At the LDA level, MoCrAs4 [P2, #3] shows a net magnetic moment μ of 0.00 μ_B/atom. According to PBEsol, SnSi3O8 [P2/m, #10] (+0.75% uniaxial strain along [001]) has a m_e* of 0.41 m0. According to r2SCAN, Cr3MnSe4 [P2/m] (remark: not the ground state) has a DOS within ~0.2 eV of E_F of 0.479 states/eV per atom, a spin polarisation near the Fermi level of 30.38 % and a largest local spin magnetic moment μ_spin of 4.121 μ_B. According to MACE-MPA-0 (machine-learned potential), CsRbAgAuCl6 [F-43m, #216] has a mean atomic volume of 27.9 A^3/atom. According to optB88-vdW, Al6P5As [Cm, #8] (on the lattice of Ga6P5As) has a hole effective mass (harmonic mean over directions) of 0.363 m0. At the WC level, Ba2LaNbS6 [C2/m] shows a m_e* of 0.43 m0. At the LDA level, BiSbSe3 [R3m] (+1% biaxial strain in the (0001) plane) shows a mean atomic volume of 27.3 A^3/atom. At the PET-OMat-S (machine-learned potential) level, Mo4GaSe4S4 [Cm, #8] shows a mean atomic volume of 19.3 A^3/atom. At the TPSS level, HfSnSSe3 [P3m1] (+2% biaxial strain in the (0001) plane, other dimensions held) shows a hole effective mass (harmonic mean over directions) of 0.292 m0. At the PBEsol level, Ba2Sc4HfZrO12 [Pm, #6] shows a m_e* of 1.38 m0. At the rSCAN level, β-BaCu2S2 shows a mean atomic volume of 19.2 A^3/atom. Experiment gives BaCu2S2 (Pnma) a volume of 19.51 Å³/atom (diffraction). According to r2SCAN+rVV10, ScB2N3 [C2/m, #12] (on the lattice of AlB2N3) has a calculated direct band gap of 1.913 eV.